At the LDA+U level, NiPS3 [C2/m] shows a highest spin magnetic moment among all atomic sites of 1.498 Bohr magnetons. Experimentally, NiPS3 (C2/m) has an ordered moment of 1.05 μB (monoclinic layered honeycomb, for Ni, quoted from earlier experiment).

According to AM05, AuNiSn2 [P-6m2] has a mean density of states in a window of roughly ±0.2 eV centred on E_F of 0.397 states/eV per atom.

According to DFT (LDA), PdCo2Si6 [P-3m1] has a mean density of states in a window of roughly ±0.2 eV centred on E_F of 0.250 states/eV per atom.

At the DFT-PBEsol level, TiMoSi4 [Amm2] (+1.6% uniaxial strain along [100]) shows a d_max from Si to its first coordination shell of 2.758 angstrom and a mean transverse strain ε_trans of -0.897 %.

According to DFT-PBE, SrAl6ZrO12 [C2] (-2% biaxial strain in the (100) plane) has an effective mass of electrons of 2.35 m0.

According to PET-OMat-S (machine-learned potential), Nb2SSe3 [P3m1] (remark: doubtful: it includes the strain energy of another functional's geometry) has an enthalpy of formation of -0.9 eV atom⁻¹.

At the MACE-MPA-0 (machine-learned potential) level, Sn2GeSiO6 [R3] shows an enthalpy of formation of -2.0 eV atom⁻¹.

According to DFT (r2SCAN), Sr3Mo2O7 [I4/mmm] (on the lattice of Sr3V2O7) has a mean density of states in a window of roughly ±0.4 eV centred on E_F of 0.340 states/eV per atom.

At the DFT-PBE level, LaTiAl2O6 [I-42m] shows a mass density of 5.441 g/cc, a mean nearest-neighbor separation of 1.987 angstrom, an a of 5.223 angstrom, a lattice parameter c of 7.533 angstrom and an average distance from the Ti site to its 4 nearest neighbors of 2.135 angstrom.

At the DFT-PBE level, PbZrO3 [P4mm] shows a theoretical bandgap energy of 2.2 eV.

According to PBE+SOC, hcp Hf [P63/mmc] has a mean density of states in a window of roughly ±0.2 eV centred on E_F of 0.807 states/eV per atom.

According to DFT-PBEsol, ScTaO4 [Cmc21] (at 15 GPa) has an effective mass of electrons of 1.59 m0.